Simulation summary

| Crystal | Symmetry | Case | observed | Method | Remark | Net magnetic moment [μB/atom] |
|---|---|---|---|---|---|---|
| MgYCo2Cu2 | Imm2 | - | - | DFT (LDA) | - | 0.25 |
| CoCu3Al2 | C2/m, no. 12 | - | - | DFT (PBEsol) | - | 0.27 |
| LiCrBr4 | P2/m, no. 10 | - | - | DFT (r2SCAN) | - | 0.50 |
| Zr2MoO6 | C2/m, no. 12 | - | - | DFT (LDA) | - | 0.21 |
| calcium ruthenium trioxide | - | slab model of the (001) surface, thickness: approx. 8 Å | - | hybrid DFT (HSE06) | - | 0.40 |
| MnCo2Ni12 | C2/m, no. 12 | - | - | vdW-DF2 | - | 0.91 |
| TiMoAl4(110) surface | Imma, no. 74 | film thickness 8.2 Å | - | DFT (PBEsol) | - | 0.00 |
| CuCrO4 | Cmcm | - | - | WC | - | 0.16 |
| K2PuCl6(110) surface | C2/m, no. 12 | film thickness 17.6 Å | - | BEEF-vdW | - | 0.44 |
| MnPt5As | P4/mmm, no. 123 | - | saturation moment per atom = 0.5059 μB (tetragonal MgPt5As-type, powder, 1.8 K, field-dependent magnetisation) | DFT (LDA) | - | 0.63 |
| CrMnSe4 | P2/m, no. 10 | - | - | optPBE-vdW | - | 0.86 |
| Fe3As(0001) surface | P6_3/mmc, no. 194 | film thickness 8.4 Å | - | r2SCAN+rVV10 | - | 2.10 |
| HfVO4(001) surface | P2_1/c, no. 14 | film thickness 9.7 Å | - | DFT (r2SCAN) | - | 0.17 |
| CuV2F12 | P-1, no. 2 | free-standing 2D crystal, 2L | - | HSE06+D3(BJ) | - | 0.07 |
| CoPt2Rh12 | I4/m, no. 87 | - | - | DFT (PBEsol) | - | 0.17 |
| Fe4Pt3Ni | P4/mmm | (110) surface, 7.5 Å film | - | HSEsol | doubtful: the cells may be in different spin or electronic states, so their differences needn't come from the stated change | 1.88 |